DFT results

HSE06 gives In3Ga2P3As2 (#44) (+1.5% biaxial strain in the (010) plane) a calculated minimum direct band gap of 1.139 eV.
PBEsol gives MnFePtNi9 (P4mm) (-2.4% biaxial strain in the (110) plane) an electronic DOS in a window of about ±0.4 eV centered on the Fermi energy of 1.099 states/eV per atom, a spin polarisation near the Fermi level of -34.20 %, a largest atomic spin magnetic moment of 3.016 Bohr magnetons, a strain energy per atom of 18.93 meV atom⁻¹ and an average in-plane stress (tensile positive) of -11.15 GPa.
PBEsol predicts that YScAlN3 (#44) has a calculated minimum direct band gap of 1.016 eV.
MACE-MPA-0 (machine-learned potential) predicts that Na5InGe2 (P21/m) has a bulk modulus of 19 GPa.
r2SCAN gives ScAl3N4 (#8) an electron effective mass of 0.33 m₀.
PBEsol gives AlB2-type NbB2 (+2% uniaxial strain along [0001], other dimensions held) (remark: without LO-TO splitting) a top zone-centre optical mode of 808 cm-1.
PBE gives NaSrIn3P4 (#215) (+3% biaxial strain in the (001) plane, other dimensions held) a strain energy per atom of 14.52 meV atom⁻¹ and an average in-plane stress (tensile positive) of 2.562 GPa.
PBE gives MgCu2 (I4/mmm) an electronic DOS in a window of about ±0.2 eV centered on the Fermi energy of 0.315 states/eV per atom and an average Fermi velocity of 10.52 10⁵ m/s.
LDA gives MoOS (#216) (+3.6% shear strain between [001] and [110]) a largest atomic spin magnetic moment of 1.614 Bohr magnetons.
HSE03 predicts that a sheet of SnAsSe3 (+1.2% uniaxial strain in its plane, at right angles to a shortest lattice vector) has an ionization potential (IP) of 5.4 eV.
PBE0@PBE gives Na2H2SbBr (#6) (on the lattice of Na2H2SbCl) a calculated bandgap energy of 1.9 eV.
PBE+U gives Zn2Cr2SiO7 (#113) a calculated gap between occupied and unoccupied bands at the sampled k-points (may overestimate the band gap, reported as 0 below 0.1 eV) of 2.39 eV.
SevenNet-0 (machine-learned potential) predicts that CoPd2NiGe4 (#6) (remark: doubtful: it relaxed to a cell whose proportions differ from the given one's by over 8%) has an atomic volume of 15 Å^3/atom.
PBEsol predicts that Pt2Pd2GeSi3 (#6) (remark: doubtful: it includes the strain energy of another functional's geometry) has an E_f of -0.6 eV/atom.
PBEsol predicts that Ti2CO2 (#119) (remark: doubtful) has a total (electronic + ionic) dielectric constant of 18.
PBE0@PBE predicts that SnSSe (#12) (+1% uniaxial strain along [010]) has a calculated bandgap energy of 2.0 eV. When SnSSe (alloy, P-3m1) is measured, the band gap is 1.59 eV (nanostructure, diffuse reflectance).